Compound  Symmetry  System  Method  Remark  Result  experimental value
Sn3S4Se2  -  freestanding sheet, +1.5% in-plane biaxial strain  HSE06@PBE  -  VBM depth below vacuum 6.8 eV  -
MnCu2SiSSe3  Cm, no. 8  -  TASK  -  total magnetic moment per atom 0.6 μB per atom  -
zinc telluride  P6422, no. 181  under biaxial strain of -1% in the (10-10) plane  HSE06  -  atomic volume 26 Å³/atom  unstrained ZnTe (F-43m): volume = 28.08 Å³/atom (diffraction)
ZnAg2SiSeTe3  Cm, no. 8  -  PBEsol  -  lowest Γ-point phonon frequency excluding acoustic modes (imaginary reported as negative) 36.18 cm^-1  -
InHBr2  I4/mcm, no. 140  -  PBEsol  -  enthalpy of formation -0.6 eV/atom  -
LiLuSSe  C2/m, no. 12  -  r2SCAN  doubtful  harmonic mean of the directional hole effective masses 0.507 m0  -
GeIrSi  Pnma, no. 62  -  PBEsol  -  N(E) within ~0.4 eV of EF 0.327 states/eV per atom  -
Co3WMn  Cc, no. 9  -  PBEsol  -  enthalpy of formation 0.1 eV/atom  -
CsCl-type cobalt monosilicide  Pm-3m, no. 221  -  r2SCAN+SOC  -  total magnetic moment per atom 0.5 μB per atom  -
tetracobalt nitride  Pm-3m, no. 221  -  PBEsol  -  enthalpy of formation 0.0 eV/atom  -
C5H6N2O4  P-1, no. 2  under biaxial strain of +1% in the (010) plane  HSE06+D3  -  calculated Eg 5.0 eV  -
RbTe  P-62m, no. 189  -  LC-ωPBE  -  calculated Eg 6.0 eV  -
V2NiCoP4  P-3m1, no. 164  -  PBEsol  -  atomic volume 12 Å³/atom  -
Cu2Pd6B  Fm-3m, no. 225  under biaxial strain of +3% in the (001) plane  PBEsol  -  calculated Eg 0.0 eV  -
MnUBa2O6  Fm-3m, no. 225  -  r2SCAN  -  largest single-site spin moment (m_max) 4.058 μB  -
SnMoS4  Pmmn, no. 59  -  HSE06+D3(BJ)  -  N(E) within ~0.4 eV of EF 0.236 states/eV per atom  -
CsScSe2O8  P-3m1, no. 164  -  DD-RSH-CAM  -  calculated Eg^dir 8.729 eV; optical transition energy (median) 15.43 eV  -
ordered Cs0.5Rb0.5HCl2  I422, no. 97  at a pressure of 1 GPa  DD-PBE0  -  calculated Eg 8.6 eV  -
TaCoNi  Cmcm  -  MACE-MPA-0 (machine-learned potential)  -  atomic volume 13 Å³/atom  -
C6H10Cl4N4Ni  P-1, no. 2  -  r2SCAN+rVV10  -  calculated Eg 1.3 eV  -
NiCoFe2B4  Cm, no. 8  -  PET-OMat-S (machine-learned potential)  -  total energy with respect to the Amm2-ordered phase -3.592 meV per atom  -
Ni2PtPdTi4Si4  Pm, no. 6  -  PBEsol  -  enthalpy of formation -0.8 eV/atom  -
In4AsP3S8Se8  C2  -  r2SCAN+rVV10  -  calculated Eg 1.9 eV  -
sodium bismuth disulfide  P4/mmm, no. 123  -  PBEsol  -  total energy with respect to the I41/amd-ordered phase 73.09 meV per atom  -